Simulation summary

spinel tin nitride | vdW-DF3-opt2 | modulus of elasticity in shear (isotropic): 96.0 GPa | E_iso: 242 GPa | ν_iso: 0.259 | stiffness matrix element C11: 252 GPa | stiffness matrix element C12: 125 GPa | stiffness matrix element C13: 125 GPa [measured: shear modulus = 64 GPa (γ, spinel, nanoindentation)]
bismuthinite (Bi2S3) (Pnma) | r2SCAN+D4 | modulus of elasticity in shear (isotropic): 17.4 GPa | E_iso: 44.6 GPa | ν_iso: 0.280 | stiffness matrix element C11: 39.2 GPa | stiffness matrix element C12: 20.7 GPa | stiffness matrix element C13: 17.2 GPa [measured: Young's modulus = 41.5 GPa]